Calculated properties

Q: What does r2SCAN give for Ru2B3 [P6_3/mmc, No. 194] (+1% biaxial strain in the (0001) plane, other dimensions held)?
A: The density of states within about 0.2 eV of the Fermi level is 0.196 states/eV per atom, the energy relative to the unstrained cell is 4.036 meV/atom and the mean in-plane stress, positive in tension is 6.564 GPa.

Task: estimate the HSE06+SOC result for ScInN2 [R-3m].
Answer: calculated smallest direct gap 3.774 eV

Q: What does PBE+D3(BJ) give for Ga2NP [P-6m2, No. 187] (on the lattice of Al2NP) (remark: doubtful)?
A: The density of states within about 0.2 eV of the Fermi level is 0.053 states/eV per atom.

Task: estimate the PBEsol result for ordered Sr0.5Ca0.5RuO3 [Amm2, No. 38] (+0.8% uniaxial strain along [001]).
Answer: lattice constant a 7.288 Å, lattice constant b 3.177 Å, lattice constant c 9.893 Å, density 6.175 g/cm³, mean distance to the nearest neighbour 2.069 Å and shortest distance from O to its first shell of neighbours 1.933 Å

Q: What does PBE+D3(BJ) give for LiMo3Te6 [P-3m1, No. 164]?
A: The density is 7.733 g/cm³, the mean distance to the nearest neighbour is 2.744 Å, the lattice constant a is 3.489 Å, the lattice constant c is 21.59 Å and the mean distance from the Te site to its first shell of neighbours is 2.760 Å.

Q: What does rev-vdW-DF2 give for 3R-MoS2 [R3m] (-1.5% biaxial strain in the (0001) plane)?
A: The energy relative to the unstrained cell is 7.149 meV/atom and the mean in-plane stress, positive in tension is -4.282 GPa.

Task: estimate the PET-OMat-S (machine-learned potential) result for BiTiO3 [Pm-3m, No. 221].
Answer: bulk modulus 179 GPa

Q: What does PBE give for NbP [F-43m, No. 216]?
A: The density of states within about 0.2 eV of the Fermi level is 1.095 states/eV per atom, the mean Fermi velocity is 2.841 10⁵ m/s and the energy relative to the I41md structure is 956.7 meV/atom.

Task: estimate the PBEsol result for hcp Cd (at 1.5 GPa).
Answer: volume 20.7 Å³ per atom
Experiment gives Cd (P63/mmc) at ambient pressure a volume of 21.59 Å³/atom (diffraction).

Q: What does PBEsol give for LaIn2N3 [P-3m1, No. 164] (remark: doubtful)?
A: The mean electronic relative permittivity is 11.00.

Q: What does r2SCAN give for Ni2N2O7 [C2/m, No. 12]?
A: The largest spin moment on one atom is 1.670 μB.

Task: estimate the rev-vdW-DF2 result for Sn3CdO4 [C2/m, No. 12] (+1.2% biaxial strain in the (001) plane).
Answer: longest distance from Sn to its first shell of neighbours 2.456 Å and strain normal to the (001) plane -1.054 %

Task: estimate the PBEsol0 result for In2PAs [P-4m2].
Answer: calculated band gap 1.03 eV

Q: What does LDA give for TaC [Fm-3m, No. 225] (on the lattice of VC)?
A: The density of states within about 0.2 eV of the Fermi level is 0.255 states/eV per atom and the mean Fermi velocity is 10.87 10⁵ m/s.

Q: What does optB88-vdW give for MoReSe4 [P-6m2, No. 187] (at 3 GPa)?
A: The density of states within about 0.2 eV of the Fermi level is 0.638 states/eV per atom.

Task: estimate the r2SCAN result for WC-type MoN.
Answer: density of states within about 0.2 eV of the Fermi level 0.536 states/eV per atom and mean Fermi velocity 6.399 10⁵ m/s

Q: What does PBEsol give for Sr2ZrHfO6 [I4/m]?
A: The density is 6.603 g/cm³, the mean distance to the nearest neighbour is 2.176 Å, the lattice constant a is 5.726 Å, the lattice constant c is 8.298 Å and the mean distance from the Hf site to its 6 nearest neighbours is 2.072 Å.

Q: What does PET-OMat-S (machine-learned potential) give for Zn2Ge [Fm-3m, No. 225]?
A: The volume is 18.5 Å³ per atom.

Task: estimate the GW (G₀W₀@PBE) result for alpha-quartz SiO2 [P3121].
Answer: calculated band gap 8.70 eV
When SiO2 (P3121) is measured, the band gap is 9.0 eV (quartz, approximate).

Task: estimate the PBE+D3(BJ) result for VSn3S8 [P2/m, No. 10] (-0.8% uniaxial strain along [010]).
Answer: lattice constant a 6.312 Å, lattice constant b 3.539 Å, lattice constant c 11.29 Å, density 4.371 g/cm³, mean distance to the nearest neighbour 2.486 Å and shortest distance from S to its first shell of neighbours 2.366 Å

Task: estimate the LDA result for ordered Ga0.2Al0.8As [Imm2, No. 44] (-0.5% uniaxial strain along [001]).
Answer: calculated smallest direct gap 1.349 eV

Task: estimate the LDA result for PbSnBi2 [P-6m2, No. 187].
Answer: density 8.200 g/cm³, mean distance to the nearest neighbour 3.049 Å, lattice constant a 5.281 Å, lattice constant c 6.237 Å and mean distance from the Bi site to its 5 nearest neighbours 3.077 Å

Task: estimate the HSE06@PBE result for Cs3NbO8 [I-42m, No. 121].
Answer: calculated smallest direct gap 5.260 eV

Task: estimate the GFN1-xTB (tight binding) result for Ga4Al2P5As [Cm, No. 8].
Answer: volume 22.2 Å³ per atom